First-principles data

At the SevenNet-l3i5 (machine-learned potential) level, BaSr2MgTe4 (Cmmm) (P2/m order with 62% unlike pairs) shows a relative energy taking the P2/m atomic ordering with 46% unlike-species pairs as zero of -41.30 meV atom⁻¹. At the HSE level, Fe₇Pt (#47) shows a longitudinal sound velocity vl (polycrystalline) of 4.562 km/s, a shear sound speed (polycrystalline) of 1.819 km/s and an elastic Debye temperature θD of 261.7 K. At the rev-vdW-DF2 level, rhombohedral diarsenic tritelluride (+0.75% (0001) biaxial strain) shows a mean atomic volume of 28 Å3/atom. Measurements on unstrained As2Te3 (C2/m) find a volume of 28.47 Å³/atom (diffraction). According to r²SCAN, YScCSe (#186) has a C44 of 78.83 GPa, a Poisson's ratio νH in the Hill approximation of 0.225, a longitudinal sound velocity vl (polycrystalline) of 6.465 km/s, a shear sound speed (polycrystalline) of 3.853 km/s and an elastic Debye temperature θD of 481.5 K.